Simulation summary

With vdW-DF-cx, we obtain for Cu4O3 (I41/amd) a Cu spin magnetic moment ms of 0.39 Bohr magnetons. Experimentally, it has an ordered moment of 0.46 μB (single crystal, for Cu, single-crystal neutron diffraction).
Calculations on α-Dy2S3 with revPBE yield a lattice constant a of 7.387 Å, a unit-cell parameter b of 3.911 Å and a c of 15.313 Å. Experiment gives it a = 7.282, b = 3.878, c = 15.14 Å (295 K, powder X-ray diffraction, on the paper's own axes).
With HSE06+D3, we obtain for Ba9 O30 Sr1 Ti10 (P4) a calculated band gap Eg of 3.39 eV.
With DFT (PBE), we obtain for V2GeC MAX phase a compression modulus of 182 GPa. When it is measured, the bulk modulus is 165 GPa (MAX phase).
With BLYP, we obtain for Ba1 Mn1 O3 (P6_3mc) (remark: in its own antiferromagnetic order) a magnetization M of 0.00 μB/atom.
Calculations on zinc-blende ZnS (F-43m) with r2SCAN0 yield a compression modulus of 81 GPa. In the lab, it shows a bulk modulus of 77.1 GPa (cubic).
Calculations on tetragonal SrMoO4 with rev-vdW-DF2 yield an E_form of -2.72 eV/atom. When it is measured, the formation enthalpy is -1559 kJ/mol (tetragonal).
Calculations on antifluorite Rb2S with r2SCAN+D4 yield a lattice constant a of 7.745 Å. In experiments on it, a = 7.66 Å (CaF2 type).
With DFT-LDA, we obtain for rhombohedral NdAlO3 a V/N of 10.2 Å^3/atom. In the lab, NdAlO3 (R-3c) shows a volume of 10.69 Å³/atom (diffraction).
With PBE+D3, we obtain for wurtzite AlN a V/N of 10.4 Å^3/atom. Experiment gives AlN (P63mc) a volume of 10.43 Å³/atom (diffraction).
With r2SCAN+D4, we obtain for rocksalt SrS (Fm-3m) an ωTO(Γ) of 188 cm^-1. In experiments on it, the zone-centre TO phonon is 185 cm⁻¹.
With r2SCAN meta-GGA, we obtain for seligmannite (PbCuAsS3) a V/N of 23.2 Å^3/atom. Measurements on PbCuAsS3 (Pmn21) find a volume of 22.49 Å³/atom (diffraction).
Calculations on Ba1 In2 La2 Se7 (Pbam) with r2SCAN+D3 yield a lattice constant a of 12.134 Å, a unit-cell parameter b of 12.959 Å and a c of 4.203 Å.
Calculations on orthorhombic GdScO3 with r2SCAN meta-GGA yield an energy required to separate the solid into free neutral atoms of 7.11 eV/atom.
Calculations on ThCr2Si2-type LaPd2As2 with r2SCAN0 yield an E_form of -1.16 eV/atom.
Calculations on YAg2 (I4/mmm) (on the r2SCAN structure) with RPA yield an energy required to separate the solid into free neutral atoms of 3.58 eV/atom.